Compound & Space group & Method & Remark & Formation energy [eV per atom] & lab value \\
\hline
Ba$_4$Te$_3$S & Pm$\bar{3}$m & DFT (PBEsol) & - & -1.8 & - \\
LaGeSi & P63/mmc & DFT (PBEsol) & - & -0.7 & - \\
CuZnSTe & R3m & DFT (PBEsol) & - & -0.3 & - \\
SiTiC & Cmmm & DFT-LDA & doubtful: it includes the strain energy of another functional's geometry & -0.1 & - \\
Zr$_2$VCN$_2$ & P$\bar{3}$m1 & DFT (PBE) & doubtful: it includes the strain energy of another functional's geometry & -1.2 & - \\
W$_3$Ag & Pm$\bar{3}$m & r2SCAN meta-GGA & - & 0.6 & - \\
Heusler LuNi$_2$Sn & Fm$\bar{3}$m & DFT (PBEsol) & - & -0.5 & - \\
HfZr$_3$C$_4$ & Pm$\bar{3}$m & PET-OMAD-S (machine-learned potential) & - & -1.0 & - \\
AlMoC$_2$ & P$\bar{6}$m2 & r2SCAN meta-GGA & - & 0.1 & - \\
TiAl2Ru3 & P4/mmm & PET-OMAD-S (machine-learned potential) & - & -0.7 & - \\
TaNbMo & P3m1 & optB88-vdW & - & -0.1 & - \\
TiVC$_2$ & P4/mmm & DFT (PBEsol) & - & -0.7 & - \\
Nb$_2$CN & P3m1 & vdW-DF2 & - & -0.6 & - \\
KLaTe2 & R-3m & PET-MAD-S 1.6 (machine-learned potential) & - & -1.8 & - \\
SiO$_2$ & Cc & MACE-MPA-0 (machine-learned potential) & - & -3.0 & formation enthalpy = -907.4 kJ/mol (298.15 K, assessed thermochemical data) \\
CaPd2As2 & I4/mmm & DFT-LDA & - & -0.8 & - \\